First-principles data

With r2SCAN+rVV10, we obtain for HfZr4Sb4 in Cmcm, orthorhombic a mean atomic volume of 22 Å3/atom.
Measurements on MnI2 (CdI2 type, P-3m1) find a density of 5.01 g/cm³ (from X-ray lattice parameters, X-ray diffraction). Measurements on MnI2 (P-3m1) find a band gap of 4.4 eV (film, 1 layer, scanning tunnelling microscopy and spectroscopy). With HSE06+D3, we obtain for manganese diiodide (MnI2) in Ibam, orthorhombic a calculated smallest direct band-gap energy Eg,dir of 4.10 eV and a ρ of 4.61 g/cm^3.
Calculations on Mg3Al2O6 in C2/m, monoclinic with r2SCAN+U yield a formation enthalpy of -3.1 eV per atom.
With r2SCAN, we obtain for LuAsS in I4/mmm a formation enthalpy of -1.6 eV per atom.
With r2SCAN, we obtain for Pb3W2Tc2O13 in P1 a calculated smallest direct band-gap energy Eg,dir of 1.06 eV.
Calculations on LiNiF3 in R3c, rhombohedral with r2SCAN+U yield a ρ of 4.06 g/cm^3 and a decomposition energy ΔEd (compound minus competing phases) of 9 meV per atom.
With PBE0, we obtain for magnesium metaborate (MgB2O4) in Pbcn, orthorhombic a calculated energy gap of 7.7 eV.
Calculations on Ba2ZnP2 in Ibam, orthorhombic with r2SCAN yield a formation enthalpy of -1.1 eV per atom.
Calculations on Ni2ZnAl in P-3m1 with r2SCAN yield a shear modulus of elasticity of 55 GPa and an E of 150 GPa.
Calculations on NiGa2 in Fm-3m, cubic (spin polarization neglected) with r2SCAN yield a calculated energy gap of 0.0 eV.
Calculations on V2Ru4GaAs in P4/mmm, tetragonal with r2SCAN yield a site magnetic moment (max.) of 1.08 Bohr magnetons, a spontaneous magnetization of 0.22 T, an absolute spin polarisation at the Fermi level of 93 % and a magnetic energy difference ΔE = E_other − EFM (lowest-energy other order) of 8 meV per magnetic atom.
With r2SCAN, we obtain for Na3CuC4 in I-4m2, tetragonal a net spin moment of 0.0 μB per atom.
With r2SCAN+U (on a learned potential's structures, which DFT didn't relax again where its forces were small, with any size correction from that potential's own relaxations), we obtain for Sr2ZnMoO6 in P21/c, monoclinic (ion: Sr, by: vacancy, directions: 1) a Sr vacancy migration barrier of 2.93 eV.
With r2SCAN, we obtain for Sr2ScSbO6 in R-3, rhombohedral a net spin moment of 0.0 μB per atom.
With HSE06, we obtain for BiSbBr2 in C2/m, monoclinic a calculated energy gap of 1.0 eV.
Calculations on KLiTiF6 in Cmcm, orthorhombic with r2SCAN+U yield a mean atomic volume of 14 Å3/atom.